{"formula": "Ga2Al2NP3", "sg": "P3m1", "case": "(11-20) slab, 5.5 Å thick layer", "xc": "HSE06", "ionisation energy [eV]": 6.1}
{"formula": "RbAgF2", "sg": "R-3m", "case": "(10-10) surface, 7.1 Å film", "xc": "TASK", "ionisation energy [eV]": 4.9}
{"formula": "ordered Cd0.5Hg0.5S", "sg": "R3m", "case": "(11-20) slab, 8.3 Å thick layer", "xc": "HSE06@PBE", "ionisation energy [eV]": 6.4}
{"formula": "Na2PtS2", "sg": "Immm", "case": "(010) surface, 13.2 Å film", "xc": "PBEsol", "ionisation energy [eV]": 4.6}
{"formula": "orthorhombic Sb2Se3", "case": "atomically thin sheet, 2-layer", "xc": "rev-vdW-DF2", "ionisation energy [eV]": 5.2, "expt.": "Sb2Se3 (orthorhombic, Pbnm setting, Pnma): ionisation energy = 5.13 eV ((100) face, XPS valence band edge and secondary electron cut-off)"}
{"formula": "GaAlN2", "sg": "Pca21", "case": "(100) surface, 5.4 Å film", "xc": "LDA", "ionisation energy [eV]": 5.9}
{"formula": "Cs2BaCd2O4", "sg": "C2/m", "case": "(010) surface, 5.9 Å film", "xc": "PBEsol", "ionisation energy [eV]": 3.7}
{"formula": "Rb2KOCl", "sg": "Cmcm", "case": "(110) slab, 11.8 Å thick layer", "xc": "HSE06", "ionisation energy [eV]": 2.7}